First-principles data

With revPBE, we obtain for body-centered tetragonal indium metal a volume of 29 Å³ per atom. Measurements on In (I4/mmm) find a volume of 25.49 Å³/atom (diffraction). With DFT (PBEsol), we obtain for CaZnF4 (space group #65) a volume of 14 Å³ per atom. In the lab, CaZnF4 (I41/a) shows a volume of 13.00 Å³/atom (diffraction). With PET-MAD-S 1.6 (machine-learned potential), we obtain for AgLiS (space group #63) a formation energy of -0.8 eV per atom. With PBE+D3, we obtain for the (11-20) K4ZnP2 surface (space group #166) (film 11.3 angstroms in thickness) an electron affinity of 2.2 eV. With DFT (PBEsol), we obtain for neutral Nb(Bi) in Li2NbBiO6 (space group #146) (cell size N_atoms = 40) a mean outward shift of the defect site's first shell of neighbours of -0.118 Å and a largest shift of a host atom of 0.218 Å. With r2SCAN meta-GGA, we obtain for In3Al3SbP2As3 (space group #157) a formation energy of -0.4 eV per atom. With DFT (PBE), we obtain for the (001) wolframite-type scandium orthotantalate surface (space group #13) (film 7.7 angstroms in thickness) a surface energy of 1.3 J/m². Calculations on γ-copper monoiodide (space group #216) with DFT (PBEsol) yield a computed band gap of 1.2 eV. When it is measured, the band gap is 2.95 eV. Calculations on the (11-20) CoPdNi surface (space group #156) (film 5.3 angstroms in thickness) with DFT (PBE) yield a work function of 4.5 eV. Calculations on the (001) rock-salt ytterbium(II) telluride surface (film 9.3 angstroms in thickness) with r2SCAN+D4 (remark: 4f levels left out) yield an ionization energy of 4.9 eV. With DFT (PBEsol), we obtain for Ti2WN3 (space group C2/m) a density of states within about 0.4 eV of the Fermi level of 0.468 states/eV per atom. With r2SCAN+D3(BJ), we obtain for a 2D sheet of 1T-tantalum disulphide (2L) a density of states within about 0.2 eV of the Fermi level of 0.512 states/eV per atom. Calculations on Cr(Ti) (site 2 of 2) in HfTi2VO8 (space group #35) (sublattice concentration 1/4) with r2SCAN meta-GGA yield a lattice constant a of 6.431 Å, a lattice constant b of 6.683 Å, a lattice constant c of 6.079 Å, a mean distance from the doped site to its 6 nearest neighbours of 1.981 Å and a change in volume per atom of 0.865 %. Calculations on a neutral H interstitial in VSeTe (space group P-6m2) (24-atom cell, from the pure elements) with PET-OMat-S (machine-learned potential) (remark: doubtful: it includes the strain energy of another functional's geometry) yield a formation energy of -0.5 eV. Calculations on the (010) surface of TiSi (space group Cmmm) (10.3 Å film) with WC (remark: doubtful: it includes the strain energy of another functional's geometry) yield a surface energy of 1.4 J/m². With HSE06@PBE, we obtain for WMoS4 (space group Cm) a computed smallest direct gap of 2.143 eV. As measured, Mo0.5W0.5S2 (alloy, P63/mmc) has a smallest direct gap of 1.86 eV (300 K, A exciton transition energy, exciton binding not added). Calculations on the (100) TiPdAlAs surface (space group #31) (film 9.0 angstroms in thickness) with DFT (PBE) yield a mean distance to the nearest neighbour of 2.505 Å, a distance between the film's outermost nuclei of 7.293 Å and a shortest distance between two atoms of 2.426 Å. With AM05, we obtain for ordered Sn0.4Si0.6C (space group #160) a computed widest gap near the Fermi level of 0.602 eV and a computed gap between filled and empty levels of 0.602 eV. Calculations on the (100) InGa2PAs2 surface (space group #119) (film 8.1 angstroms in thickness) with DFT (PBE) (remark: doubtful: it includes the strain energy of another functional's geometry) yield a surface energy of 0.5 J/m². With PET-OMAD-S (machine-learned potential), we obtain for LaSn2Pb (space group #123) a shear modulus (Hill average) of 15.05 GPa, a Young's modulus (Hill average) of 41.28 GPa, a highest zone-centre vibration of the computed cell of 130.0 cm⁻¹, an energy of mixing from LaSn3 and LaPb3 in the Pm-3m structure of 0.668 meV/atom, a Poisson's ratio (Hill average) of 0.371 and a longitudinal speed of sound in a polycrystal of 2.895 km/s. With HSE06 hybrid DFT, we obtain for a 2D sheet of Bi5Sb3S6Se6 (remark: doubtful) an electron affinity of 4.5 eV. Calculations on the (001) surface of rutile HfO2 (space group P42/mnm) (4.8 Å film) with DFT (PBE) yield a surface energy of 2.2 J/m². With DFT (PBEsol), we obtain for Ta(V) in VCoNiSi3 (space group #160) (sublattice concentration 1/4) a lattice constant a of 3.800 Å, a lattice constant c of 18.89 Å, a mean distance from the doped site to its 4 nearest neighbours of 2.376 Å and a change in volume per atom of 1.796 %. Calculations on FeOCl (iron(III) oxychloride) (space group #59) with optB88-vdW (remark: not the ground state) yield a magnetic moment of 1.4 μB per atom. With DFT (PBEsol), we obtain for the (110) surface of MgLiBi (space group F-43m) (9.2 Å film) (remark: doubtful: the cells may differ in a second way, such as a distortion that only some of them made, so their differences needn't come from the stated change) a surface energy of 0.1 J/m². With HSE06@PBE, we obtain for the (11-20) GaBP2 surface (space group #156) (film 3.5 angstroms in thickness) an ionization energy of 6.0 eV. With DFT (PBE), we obtain for NbSi2C3 (space group R3) a lattice constant a of 5.525 Å and a lattice constant c of 15.97 Å. With PBE+D3(BJ), we obtain for CsAuIBr2 (space group Fmmm) (remark: doubtful: it includes the strain energy of another functional's geometry) a formation energy of -1.0 eV per atom. With SevenNet-0 (machine-learned potential), we obtain for the (11-20) NiZnInSb surface (space group #156) (film 8.5 angstroms in thickness) a surface energy of 0.5 J/m². Calculations on the (110) surface of B2 TiZn (space group Pm-3m) (8.8 Å film) with DFT (PBEsol) yield a work function of 4.6 eV. With r2SCAN meta-GGA, we obtain for the (010) Ti3CrCN3 surface (space group #8) (film 7.5 angstroms in thickness) (remark: doubtful) a work function of 3.7 eV. With DFT (PBE), we obtain for the (010) PdNiGe2 surface (space group #26) (film 12.0 angstroms in thickness) a computed band gap of 0.0 eV.